| formula | space group | system | functional | calculated minimum direct band gap [eV] | experiment |
|---|---|---|---|---|---|
| AlIn₂As₃ | P3m1, #156 | - | GW (G0W0@PBE) | 0.838 | - |
| Ruddlesden-Popper Sr2SnO4 | I4/mmm | -0.8% biaxial strain in the (110) plane | HSE06@PBE | 4.960 | unstrained Sr2SnO4 (Cmce): optical gap = 4.6 eV (roughly, at an unstated temperature, by optical absorption) |
| scheelite-type zirconium germanate | - | - | HSE06@PBE | 5.839 | - |
| H2SO3 | P1 | - | r2SCAN | 5.958 | - |
| TiSi2O6 | C222 | - | HSE06 | 5.955 | - |
| LaIn2N3 | P-3m1 | - | r2SCAN | 1.161 | - |
| ordered Sn₀.₅Ge₀.₅Te | Cm, #8 | +0.75% biaxial strain parallel to (001) | PBE0 | 1.121 | - |
| HfAl₂SrO₆ | Imm2, #44 | +1.6% biaxial strain parallel to (001) | PBE0@PBE | 6.686 | - |
| Ga₂CS | P3m1, #156 | - | GW (G0W0@LDA) | 1.689 | - |
| strontium cerate | P3m1, #156 | - | HSE06 | 3.525 | - |
| ordered PbZr₀.₅Ti₀.₅O₃ | P4mm, #99 | - | r2SCAN | 3.335 | - |
| Sn3Ge3N8 | Pm | -1% biaxial strain in the (001) plane | LDA | 0.946 | - |
| ordered Hf₀.₅Ti₀.₅AsBr | - | freestanding sheet | PBE | 1.311 | - |
| SnPbS₂ | R3̄m, #166 | - | B3PW91 | 0.740 | - |
| In2GeSiO7 | Cm | - | GW (G0W0@PBE) | 4.372 | - |
| ordered Mg₀.₅Cd₀.₅Ga₂O₄ | F4̄3m, #216 | +2% biaxial strain parallel to (001) | HSE06@PBE | 3.449 | - |
| BaCO3 | C2/m | - | PBE | 4.199 | - |
| PbCdMgGeO₆ | R3, #146 | - | HSE06@PBE | 1.942 | - |
| SnAl₂MgO₆ | R32, #155 | at 8 GPa | SCAN | 2.319 | - |
| PbCaSe₂ | P4/mmm, #123 | - | HSE06@PBE | 1.126 | - |
| Cs4HfSnCl12 | R-3m | - | HSE06@PBE | 4.346 | - |
| 1T-tin diselenide | P3̄m1, #164 | - | HSE06@PBE | 1.459 | smallest direct gap = 1.97 eV (CdI2 type, single crystal, 77 K, allowed direct transitions, optical absorption edge) |
| high cristobalite (silica) | - | [111] axis strained uniaxially by +1.2% | LDA | 6.543 | unstrained SiO2 (P42/mnm): optical gap = 8.75 eV (single crystal, 290 K, optical absorption threshold) |
| Zn₂SnMgO₄ | Cm, #8 | uniaxially strained by +4.5% along [001], zero transverse strain | HSE06@PBE | 2.883 | - |